First-principles data

Fe₃V₃O₁₀ (P1̄, #2); r2SCAN+U; maximum local moment m_max 3.94 μ_B; saturation magnetisation μ_0M_s 0.07 T; FM stabilisation energy against the most favourable competing order -106 meV per magnetic atom
Pd₄Se₃S (P4₂/nmc, #137); r²SCAN; computed E_g 0.00 eV
Mg₂NbN₃ (C2/c, #15); HSE; computed E_g 2.31 eV
TiAs₂ (P4/nmm, #129); r²SCAN; mean atomic volume 17.0 Å³ per atom
Li₂MgTiO₄ (Pmn2₁, #31); HSE; computed direct band gap 6.89 eV
Li₂HfTeO₆ (R3, #146); HSE; computed E_g 5.23 eV [lab value: band gap 3.98 eV (powder)]
InAl3Se6 (Pc); HSE; computed direct band gap 2.37 eV
TiZn (Fd-3m); r²SCAN; ρ_calc 5.95 g cm⁻³; signed distance to the hull of all other phases (positive above) 166 meV/atom; cohesive energy 3.17 eV per atom; total DOS at the Fermi energy 0.31 per eV per atom
RbLiMoO₄ (P2₁3, #198); r²SCAN; net magnetization 0.00 μB per atom
C₅H₂NBr₃Cl₂ (P1, #1), no spin; r2SCAN+D4; ρ_calc 2.54 g cm⁻³
LiHgInPb (P2/m, #10), no spin; r²SCAN; mean atomic volume 24.2 Å³ per atom
Na2CdO2 (Cc); r²SCAN; ρ_calc 4.46 g cm⁻³; cohesive energy 3.10 eV per atom
Li₄(PO₄)F (I4̄, #82); r²SCAN; formation energy -2.68 eV per atom
ReNi₄ (I4/m, #87); r²SCAN; formation energy -0.03 eV per atom
full-Heusler MnFe₂P; r²SCAN; computed E_g 0.00 eV
Ba₃Cr₂S₆ (R3̄m, #166); r²SCAN; formation energy -1.72 eV per atom
Ag₈Ge (I4/mmm, #139); r2SCAN+rVV10; G 27 GPa; Young's modulus E 74 GPa
rhombohedral Sb₂Te₃ (R3̄m, #166); r2SCAN+rVV10; ρ_calc 6.33 g cm⁻³; signed distance to the hull of all other phases (positive above) -36 meV/atom; cohesive energy 2.75 eV per atom [lab value: density 6.5 g/cm³ (rhombohedral), cohesive energy 2.53 eV per atom (heats of formation)]
Nb₂Co₄GaSn (R3̄m, #166); GGA-PBE; maximum local moment m_max 1.12 μ_B; saturation magnetisation μ_0M_s 0.46 T; absolute value of the spin polarization at E_F 53 %; FM stabilisation energy against the most favourable competing order 13 meV per magnetic atom
NaYSe₂ (P2/m, #10); HSE; computed E_g 1.79 eV
Li₅SiP₃ (Imm2, #44); r²SCAN; ρ_calc 1.82 g cm⁻³; signed distance to the hull of all other phases (positive above) 22 meV/atom; cohesive energy 3.23 eV per atom
OsAsPo (P2₁/c, #14); HSE; computed direct band gap 1.62 eV
Sr3La2W2O12 (R-3); r2SCAN+rVV10; net magnetization 0.00 μB per atom
MnO (Pbca, #61), transition: Néel; PBE+U linear response, mean field; linear-response MFA antiferromagnetic transition temperature T_N 510 K
AgVF₆ (P4₂/mcm, #132); r2SCAN+U; formation energy -2.45 eV per atom
CuGaBr₄ (P4̄2c, #112); HSE; net magnetization 0.00 μB per atom
CsTlCl₂ (Fm3̄m, #225); r2SCAN+rVV10; ρ_calc 5.52 g cm⁻³; signed distance to the hull of all other phases (positive above) 27 meV/atom; cohesive energy 3.19 eV per atom
AcPtAl (P4/nmm, #129), compare: elements; GGA-PBEsol; volume calculated with the PBEsol functional 22.87 Å³ per atom; PBEsol formation enthalpy ΔH_f at 0 K -0.933 eV per atom
COS (R3m); rev-vdW-DF2; net magnetization 0.00 μB per atom
Mg2ZnP2 (P3m1); LAK; mean atomic volume 18.5 Å³ per atom
LiAsF₆ (Fm3̄m, #225); GGA-PBE; net magnetization 0.00 μB per atom
HfCS (P-3m1); r2SCAN+rVV10; net magnetization 0.00 μB per atom